Calculated properties

Task: estimate the HSE06 result for triclinic K$_{4}$AsP$_{3}$H$_{4}$ (P1, no. 1).
Answer: theoretical band gap 2.63 eV

Q: What does PBEsol give for MgLaSn (I4/mmm)?
A: The bulk modulus K is 55 GPa.

Task: estimate the HSE06 result for the (110) surface of Sc4FeGa3 (P4/mmm) (9.1 Å film).
Answer: theoretical band gap 0.00 eV

Q: What does r²SCAN give for As substituting for Te (site 1 of 3) in Ba2AlTe4 (P21/m) (1 in 16) (remark: doubtful)?
A: The DOS near E$_{F}$ (about ±0.4 eV) is 0.194 states/eV per atom.

Q: What does LDA give for a neutral Y vacancy (V$_{\mathrm{Y}}$) (next to 4 Zn) in tetragonal ZnAgY$_{4}$ (P4/mmm, no. 123) (24-atom host supercell)?
A: The DOS near E$_{F}$ (about ±0.4 eV) is 1.193 states/eV per atom.

Q: What does r²SCAN give for BaLaVO4 (Cmcm)?
A: The magnetic moment per atom is 0.29 μ_B/atom.

Q: What does PBEsol give for rhombohedral Al$_{4}$Ir$_{2}$Mn(0001) (R$\bar{3}$m, no. 166) (film thickness 20.1 Å)?
A: The surface energy is 1.77 J/m^2.

Q: What does LDA give for Ni substituting for Rh in ScRh2CoB (P4/mmm) (1 in 12) (remark: doubtful: it includes the strain energy of another functional's geometry)?
A: The ΔE$_{sub}$ is 0.32 eV.

Q: What does r2SCAN+rVV10 give for the (110) surface of PtNi5 (P4/mmm) (5.5 Å film)?
A: The work function Φ is 5.19 eV.

Task: estimate the PET-OMAD-S (machine-learned potential) result for tetragonal Al$_{3}$Ag (P4/nmm, no. 129).
Answer: cell volume per atom 16.2 Å^3/atom

Q: What does HSE06 give for tetragonal Zr$_{5}$Hf$_{4}$Mg (P4/mmm, no. 123) (remark: doubtful: it includes the strain energy of another functional's geometry)?
A: The E$_{f}$ is 0.07 eV atom⁻¹.

Q: What does r2SCAN+rVV10 give for orthorhombic Al$_{6}$Cu$_{5}$Ni(010) (Cmmm, no. 65) (film thickness 18.5 Å)?
A: The DOS near E$_{F}$ (about ±0.2 eV) is 0.207 states/eV per atom.

Q: What does MACE-MPA-0 (machine-learned potential) give for the (010) surface of PtSbSe (Pmn21) (20.7 Å film)?
A: The surface energy is 1.13 J/m^2.

Task: estimate the r²SCAN result for a neutral As vacancy in IrAsTe (Pmn21) (24-atom cell).
Answer: average outward breathing displacement of the defect's nearest neighbours 0.021 angstrom and largest host-atom relaxation distance 0.263 angstrom

Q: What does LDA give for Ti incorporated on the Te sublattice (Ti$_{\mathrm{Te}}$) (4-fold site) in tetragonal Ga$_{2}$Te$_{5}$ (I4/m, no. 87) (1/40 substitution) (remark: doubtful: it includes the strain energy of another functional's geometry)?
A: The ΔE$_{sub}$ is 0.70 eV.

Task: estimate the HSE06 result for orthorhombic antiperovskite Sr$_{3}$SiO.
Answer: theoretical band gap 0.78 eV
Measurements on it find an optical gap of 0.84 eV (from a Tauc plot for a direct gap, at room temperature, by diffuse reflectance, on a pressed powder).

Q: What does r²SCAN give for Ga incorporated on the Mg sublattice (Ga$_{\mathrm{Mg}}$) in tetragonal ZnMgS$_{2}$ (P$\bar{4}$m2, no. 115) (1/8 substitution)?
A: The ΔE$_{sub}$ is 3.18 eV.

Task: estimate the rev-vdW-DF2 result for monoclinic SnNb$_{3}$S$_{8}$ (Cm, no. 8).
Answer: cell length a 5.882 angstrom, unit cell dimension b 3.396 angstrom, cell parameter along the c axis 24.13 angstrom, ρ 4.519 g cm⁻³, avg. NN distance r$_{NN}$ 2.509 angstrom and average distance between Sn and its 6 nearest neighbours 2.564 angstrom

Task: estimate the rVV10 result for a neutral Se vacancy (V$_{\mathrm{Se}}$) (site 1 of 3) in trigonal TaHfSe$_{3}$Te (P3m1, no. 156) (24-atom host supercell).
Answer: DOS near E$_{F}$ (about ±0.4 eV) 0.557 states/eV per atom

Task: estimate the PBEsol+DMFT result for cubic InCoMn$_{2}$ (F$\bar{4}$3m, no. 216).
Answer: largest lasting magnetic moment of any d shell in the paramagnetic regime 3.272 Bohr magnetons and largest instantaneous d-shell moment m$_{inst}$ 3.493 Bohr magnetons

Task: estimate the r²SCAN result for tetragonal Zn$_{2}$NiSc$_{3}$(101) (P4/mmm, no. 123) (film thickness 12.3 Å).
Answer: DOS near E$_{F}$ (about ±0.2 eV) 0.711 states/eV per atom

Task: estimate the LDA result for orthorhombic SrBaSi (Pnma, no. 62).
Answer: theoretical highest occupied to lowest unoccupied eigenvalue gap 0.141 eV

Q: What does PBEsol give for a neutral Ni vacancy in ZrNi4P2 (P42/mnm) (28-atom cell, from the pure elements)?
A: The defect formation energy is 1.32 eV.

Task: estimate the r2SCAN+rVV10 result for trigonal In$_{4}$PAsSb$_{2}$ (P3m1, no. 156).
Answer: theoretical highest occupied to lowest unoccupied eigenvalue gap 0.000 eV

Q: What does PBEsol give for Ag incorporated on the Mg sublattice (Ag$_{\mathrm{Mg}}$) in rhombohedral MgCaLi$_{2}$Cl$_{6}$ (R3, no. 146) (1/4 substitution)?
A: The ΔE$_{sub}$ is 5.05 eV.

Task: estimate the r²SCAN result for orthorhombic Al$_{8}$Ir$_{2}$W (Immm, no. 71).
Answer: E$_{f}$ -0.57 eV atom⁻¹

Task: estimate the PBEsol result for Ga incorporated on the Fe sublattice (Ga$_{\mathrm{Fe}}$) (site 5 of 7) in orthorhombic NiPt$_{2}$Co$_{2}$Fe$_{11}$ (Pmm2, no. 25) (1/22 substitution).
Answer: ΔE$_{sub}$ -0.86 eV

Q: What does B3PW91 give for Sb substituting for S (site 1 of 3) in monoclinic Ga2S3 (Cc) (1 in 24)?
A: The theoretical highest occupied to lowest unoccupied eigenvalue gap is 1.448 eV, the total spin magnetic moment of the cell is 1 Bohr magnetons and the largest single-site spin moment (m$_{max}$) is 0.484 Bohr magnetons.

Q: What does CHGNet 0.3.0 (machine-learned potential) give for tetragonal TaHfVO$_{6}$ (P4$_{2}$nm, no. 102)?
A: The cell volume per atom is 11.9 Å^3/atom.

Q: What does PBEsol give for Ti incorporated on the Hf sublattice (Ti$_{\mathrm{Hf}}$) in cubic Fe$_{4}$MoHf (F$\bar{4}$3m, no. 216) (1/4 substitution)?
A: The ΔE$_{sub}$ is -0.10 eV.

Task: estimate the PBEsol result for tetragonal PdCo$_{2}$Fe$_{3}$ (P4/mmm, no. 123).
Answer: DOS near E$_{F}$ (about ±0.2 eV) 0.688 states/eV per atom, spin polarisation near the Fermi level -56.54 %, Hill shear modulus 91.29 GPa, aggregate Young's modulus Y (VRH) 238.7 GPa, elastic constant C$_{11}$ 311.4 GPa and elastic constant C$_{12}$ 119.9 GPa

Q: What does HSE06 give for rhombohedral BiLi$_{2}$RbCl$_{6}$ (R$\bar{3}$, no. 148)?
A: The cell length a is 6.671 angstrom and the cell parameter along the c axis is 23.75 angstrom.